YMnCoB2 (I-4m2, no. 119) by r2SCAN → net magnetization 0.42 T, Fermi-level spin polarization -15 %
Lu2Mn2O7 (Fd-3m, no. 227) by r2SCAN+U → net magnetization 0.59 T [lab value: saturation moment per atom 0.4727 μB (powder, 5 K, magnetization versus field)]
Rb2CuVBr6 (P-3m1, no. 164) by r2SCAN+U+rVV10 → net magnetization 0.082 T, Fermi-level spin polarization 97 %
NbMnPd6 (P4/mmm, no. 123) by r2SCAN → net magnetization 0.45 T, Fermi-level spin polarization 16 %
Tl3Mn2VTe6 (C2/m, no. 12) by r2SCAN+rVV10 → net magnetization 0.36 T, Fermi-level spin polarization 83 %
Rb3YU2Te6 (C2/m, no. 12) by r2SCAN+rVV10 → net magnetization 0.15 T
Al2AmSe4 (Cccm, no. 66) by r2SCAN+rVV10 → net magnetization 0.46 T
CeVAsO (P4/nmm, no. 129) by r2SCAN → net magnetization 0.006 T, Fermi-level spin polarization -11 %
Pd14CuSb (Amm2, no. 38) by r2SCAN → net magnetization 0.11 T, Fermi-level spin polarization -42 %
NaV2O4 (Pmmn, no. 59) by r2SCAN+U → net magnetization 0.42 T
Ti3CrRh2 (P4/mmm) by r2SCAN → net magnetization 0.065 T, Fermi-level spin polarization -27 %
CsUVBr6 (P312, no. 149) by r2SCAN+U+rVV10 → net magnetization 0.20 T
Nb2V2W3 (C2/m) by r2SCAN → net magnetization 0.093 T, Fermi-level spin polarization -22 %
inverse Heusler Fe2MnGa by r2SCAN → net magnetization 1.90 T, Fermi-level spin polarization 5 %
Fr2PuCl6 (P-3m1) by r2SCAN+U → net magnetization 0.15 T
CsMn2PuCl8 (R-3) by r2SCAN+U → net magnetization 0.48 T